Computed values

We ran DFT (LDA) on pyrite-type FeTe<sub>2</sub> and found that its V/N is 19.0 Å³ per atom. Experiment gives FeTe2 (Pnnm) a volume of 21.44 Å³/atom (diffraction).
We ran LAK on hexagonal NaNbSe<sub>2</sub> in P6<sub>3</sub>/mmc, No. 194 and found that its V/N is 21.1 Å³ per atom. In the lab, NaNbSe2 (P63/mmc) shows a volume of 20.10 Å³/atom (diffraction).
When L12 AlCu<sub>3</sub> is calculated with DFT (LDA), the V/N is 11.6 Å³ per atom.
When Heusler ScCu<sub>2</sub>Al is calculated with DFT-PBEsol, the V/N is 14.4 Å³ per atom.
When B2 AuZn is calculated with revPBE, the V/N is 16.5 Å³ per atom. In experiments on it, the volume is 15.58 Å³/atom (diffraction).
We ran DFT-PBEsol on rhombohedral ScYN<sub>2</sub> in R3m, No. 160 and found that its V/N is 16.0 Å³ per atom.
When rhombohedral SnB<sub>3</sub> in R-3m, No. 166 is calculated with DFT-PBEsol, the V/N is 11.8 Å³ per atom.
When rhombohedral AlBAs<sub>2</sub> in R3m, No. 160 (pressurized to 20 GPa) is calculated with PBE+D3(BJ), the V/N is 15.4 Å³ per atom.